Ag₂PdSn [P-6m2], (11-20) surface, 4.5 Å film / HSE / calculated band gap: 0.0 eV
BaSiF₆ [R-3m] / rMS-RPBEl / calculated band gap: 8.6 eV
Ca₈Mg₂Rh [C2/m] / HSE / calculated band gap: 0.0 eV
Al3N2As [Cmc21] / HSE / calculated band gap: 2.8 eV
CoPt₃Ni₃, slab model of the (010) surface, about 7 Å thick (on the ordered crystal's own axes), with Au for the outermost Pt / HSE / calculated band gap: 0.0 eV
KLi₂SbSe₄ [I-42m], (100) surface, 3.5 Å film / HSE / calculated band gap: 2.9 eV
Ti₅Au₂Al [I4/mmm], (100) surface, 10.0 Å film / HSE / calculated band gap: 0.0 eV
LaAuCu₂ [R3m] / r2SCAN+rVV10 / calculated band gap: 0.0 eV
HfTaCN [R-3m], (11-20) surface, 7.9 Å film / vdW-DF2 / calculated band gap: 0.0 eV
Zr4TiIn5 [P4/mmm], (110) surface, 4.4 Å film / r²SCAN / calculated band gap: 0.0 eV
BaIrRhB₂ [I-4m2], (100) surface, 5.8 Å film / r²SCAN / calculated band gap: 0.0 eV
monoclinic GdNbO₄ / r²SCAN / calculated band gap: 4.1 eV [lab value: band gap 4.93 eV (monoclinic fergusonite, powder, UV-vis diffuse reflectance)]
arsenopyrite-type FeAsSe / HSE / calculated band gap: 1.7 eV [lab value: band gap 0.6 eV (arsenopyrite type, ceramic, thermal gap, from data at 600-900 K, resistivity versus temperature)]
InGa2As2Sb [Cm] / HSE / calculated band gap: 0.6 eV
HfZrMo₂O₁₀ [P-1] / TPSSh / calculated band gap: 3.1 eV
SrCoGe₂ [R-3m], (11-20) surface, 6.0 Å film / PBEsol+DMFT / calculated band gap: 0.0 eV
Pt₄AuCu [P4/mmm], (110) surface, 5.9 Å film / GGA-PBEsol / calculated band gap: 0.0 eV
Sr3SnGe2F18 [Immm] / HSE03 / calculated band gap: 7.9 eV
AuAg₅ [P4/mmm], (110) surface, 8.2 Å film / r²SCAN / calculated band gap: 0.0 eV
MgLa2P2 [P4/mbm], (101) surface, 10.6 Å film / HSE / calculated band gap: 0.2 eV
Sc2InN3 [Cmcm], (001) surface, 9.1 Å film / HSEsol / calculated band gap: 2.5 eV
NiB₄ [R-3m], (11-20) surface, 7.2 Å film / HSE / calculated band gap: 0.0 eV
Ag₂ZnSiS₂Se₂ [P1] / HSE12s / calculated band gap: 2.0 eV
SrTl₂O₂ [R-3m], 2D slab, 2 layers / LDA (VWN) / calculated band gap: 1.9 eV
Ti6Co5Ir [Immm] / GGA-PBEsol / calculated band gap: 0.0 eV
Nb₄Pt [C2/m], (001) surface, 8.2 Å film / r²SCAN / calculated band gap: 0.0 eV
Au₄InGa₂ [R-3m], (10-11) surface, 7.3 Å film / r2SCAN+SOC / calculated band gap: 0.0 eV
Mg₄Pd₅Cu [P4/mmm], (101) surface, 12.3 Å film / optB88-vdW / calculated band gap: 0.0 eV
Ti2MoNi [P4/mmm], (110) surface, 8.7 Å film / r²SCAN / calculated band gap: 0.0 eV
MgMnP [P4/nmm], (100) surface, 3.7 Å film / PBEsol+DMFT / calculated band gap: 0.0 eV
Y₂Cu₂GeSn [P3m1], (11-20) surface, 6.5 Å film / HISS / calculated band gap: 0.0 eV
NbSn2 [I4/mcm], (101) surface, 6.5 Å film / DFT-LDA / calculated band gap: 0.0 eV [lab value: bulk NbSn2 (Fddd): band gap 0 eV (a metal, no gap)]